{"compound": "RaThSb2", "space_group": "R-3m", "method": "r2SCAN+rVV10", "volume [Å³ per atom]": 39.0}
{"compound": "ScI2Cl", "space_group": "C2/m", "method": "r2SCAN+rVV10", "volume [Å³ per atom]": 35.5}
{"compound": "K2Mg5Pb3", "space_group": "I4/mmm", "method": "r2SCAN", "volume [Å³ per atom]": 29.8}
{"compound": "La2(CN2)NBr", "space_group": "Cmmm", "method": "r2SCAN", "volume [Å³ per atom]": 18.8}
{"compound": "ordered Mg0.8Cd0.2S", "space_group": "I-4m2", "method": "r2SCAN", "volume [Å³ per atom]": 23.2}
{"compound": "Hg6TiAs4Cl7", "space_group": "Pa-3", "method": "r2SCAN+rVV10", "volume [Å³ per atom]": 24.6}
{"compound": "Ba4Pt3Cu", "space_group": "Pmm2", "method": "r2SCAN", "volume [Å³ per atom]": 30.2}
{"compound": "Cr4CoIr3", "space_group": "I4/mmm", "method": "r2SCAN", "volume [Å³ per atom]": 13.2}
{"compound": "Cs2Ce(PO4)2", "space_group": "P-3m1", "method": "r2SCAN", "volume [Å³ per atom]": 20.4}
{"compound": "ScZr2Se", "space_group": "Cmcm", "method": "r2SCAN", "volume [Å³ per atom]": 21.1}
{"compound": "Ti2Nb4Ga3C3", "space_group": "C2/c", "method": "r2SCAN", "volume [Å³ per atom]": 14.1}
{"compound": "Ta2Nb3Mo", "space_group": "Cmmm", "method": "r2SCAN", "volume [Å³ per atom]": 17.6}
{"compound": "MgNb2Rh3Sb3", "space_group": "Cc", "method": "r2SCAN", "volume [Å³ per atom]": 19.7}
{"compound": "YAg2Sn3Se6", "space_group": "C2/m", "method": "r2SCAN+rVV10", "volume [Å³ per atom]": 24.6}
{"compound": "CeMgTl", "space_group": "P-62m", "experiment": "volume 27.32 Å³/atom (diffraction)", "method": "r2SCAN", "volume [Å³ per atom]": 27.9}
{"compound": "Ra2N2H", "space_group": "C2/c", "method": "r2SCAN", "volume [Å³ per atom]": 22.7}
{"compound": "Ca2PbSnTe4", "space_group": "I4/mmm", "method": "r2SCAN+rVV10", "volume [Å³ per atom]": 32.6}
{"compound": "Y4SnCSb", "space_group": "Cmcm", "method": "r2SCAN", "volume [Å³ per atom]": 25.9}
{"compound": "YMg11Ag", "space_group": "C2/m", "method": "r2SCAN", "volume [Å³ per atom]": 22.7}
{"compound": "C6H4Cl2CuN2", "space_group": "P2_1/c", "experiment": "volume 13.67 Å³/atom (298 K, diffraction)", "method": "r2SCAN+rVV10", "volume [Å³ per atom]": 13.1}
{"compound": "ordered Cs0.5K0.25Na0.25H", "space_group": "P2/m", "method": "r2SCAN", "volume [Å³ per atom]": 24.7}
{"compound": "Y5Ge6", "space_group": "Cmmm", "method": "r2SCAN", "volume [Å³ per atom]": 22.3}
{"compound": "BaCu3P3", "space_group": "Pm-3n", "method": "r2SCAN", "volume [Å³ per atom]": 18.9}
{"compound": "Sr2Ni2In", "space_group": "Cmmm", "method": "r2SCAN", "volume [Å³ per atom]": 24.4}
{"compound": "NaV6O11", "space_group": "Cmc2_1", "method": "r2SCAN+U", "volume [Å³ per atom]": 10.5}
{"compound": "Rh3ZnC", "space_group": "Pm-3m", "method": "r2SCAN", "volume [Å³ per atom]": 12.8}
{"compound": "MgCuAgAu", "space_group": "P4/nmm", "method": "r2SCAN", "volume [Å³ per atom]": 15.9}
{"compound": "C20H18I4N4O2", "space_group": "P-1", "experiment": "volume 13.80 Å³/atom (273 K, diffraction)", "method": "r2SCAN+rVV10", "volume [Å³ per atom]": 12.9}
{"compound": "Pd8Zn2S", "space_group": "Immm", "method": "r2SCAN", "volume [Å³ per atom]": 14.8}
{"compound": "ScIr5Ga4", "space_group": "P4/mmm", "method": "r2SCAN", "volume [Å³ per atom]": 14.4}
{"compound": "Mg4RhSn2", "space_group": "Cmmm", "method": "r2SCAN", "volume [Å³ per atom]": 21.0}
{"compound": "CsICl2", "space_group": "R-3m", "method": "r2SCAN+rVV10", "volume [Å³ per atom]": 51.2}